Computed values

According to r2SCAN, RbNaGe₂O₅(100) in Pna2₁ (remark: perhaps lowered by a distortion) has a surface energy γ of 0.9 J m-2. According to r2SCAN, Fe₅SiSb₂ in I4/mcm has a calculated energy gap of 0.0 eV. According to PBEsol, Ti₂NbAu₂B₄ in P3̄m1 has a rigidity modulus of 109 GPa and a Young's modulus of 278 GPa. At the HSE06+D3 level, TlBi₅B₁₀O₂₄ in Pm shows a net spin moment of 0.0 μ_B/atom. According to r2SCAN, SrLaAlGeO6 in P42/mmc has a density of 6.38 g/cm3, a formation energy with respect to competing phases of 20 meV per atom and a crystal binding energy relative to isolated atoms of 6.06 eV/atom. At the HSE06 with spin-orbit coupling where it matters, averaged at 300 K, over all directions level, Mg3ZnBeTe5 in P1 (carriers: holes) shows an avg. m_h* at the HSE06 level of 0.68 m0. According to LDA, PtAlO₂ in R3̄m has a rigidity modulus of 125 GPa and a Young's modulus of 321 GPa. According to r2SCAN+rVV10, the (110) surface of Tl3In2AlSe6 in I4/mcm has a surface energy γ of 0.3 J m-2. At the r2SCAN level, ScNbFeAl₃(101̄7) in R3̄m shows a surface energy γ of 1.9 J m-2. At the r2SCAN+U level, MgW₂O₆ in Pmn2₁ shows a density of 7.78 g/cm3 and a formation energy with respect to competing phases of 133 meV per atom. Experiment gives Zr (α (hcp), P63/mmc) a mean surface energy of 1.9 J/m². According to r2SCAN, alpha-zirconium(112̄0) in P6₃/mmc has a surface energy γ of 1.8 J m-2. At the the study of a defect (r2SCAN, against HSE06's band edges) level, hydrogen at an interstitial site in AlNbO₃ in P2₁ shows a defect formation enthalpy at mid-gap E_F under the growth conditions most favourable to the defect of 1.95 eV. According to r2SCAN+rVV10, Sr₆Cd₂As₂S₅(0001) in R3̄m has a surface energy γ of 0.7 J m-2. According to r2SCAN, CsLa₄Ni₉ZnGe₁₀ in Cc has a volume of 19 Å³ per atom. At the HSE06 level, Fe₂₃RuTeS₄₇ in Pm shows a calculated energy gap of 2.1 eV. At the r2SCAN level, BaReSbO₇ in R3̄ shows a net spin moment of 0.0 μ_B/atom. According to HSE06, Sr3Ga2O5Cl2 in I4/mmm has a calculated smallest direct gap of 4.34 eV, a calculated E_g (with SOC) of 3.65 eV, a density of 4.92 g/cm3 and a formation energy with respect to competing phases of 67 meV per atom. At the r2SCAN+rVV10 level, Ta2NiS6 in P-31m shows a rigidity modulus of 28 GPa and a Young's modulus of 68 GPa. At the HSE06 level, TiV₄MoO₉ in P3̄ shows a volume of 10 Å³ per atom. At the HSE06 level, L21 Cu₂TiIn shows a density of 7.99 g/cm3 and a formation energy with respect to competing phases of -6 meV per atom. At the r2SCAN+rVV10 level, a neutral aluminum monovacancy in Al₂SbAs in P4̄m2 shows a net moment change per monovacancy (ΔM_vac) of 0.00 Bohr magnetons. As measured, Ag6SiO4(SO4) (I41/amd) has a volume of 13.75 Å³/atom (diffraction). According to r2SCAN, Ag₆SiO₄(SO₄) in I4₁/amd has a volume of 14 Å³ per atom. Measurements on PdS2 (Pbca) find a band gap of 0.7 eV. According to HSE06 with spin-orbit coupling, PdS2 in P-1 has a calculated energy gap of 1.7 eV. According to r2SCAN, NaAlGe₂P₄ in Pc has a bulk modulus B_0 of 68 GPa.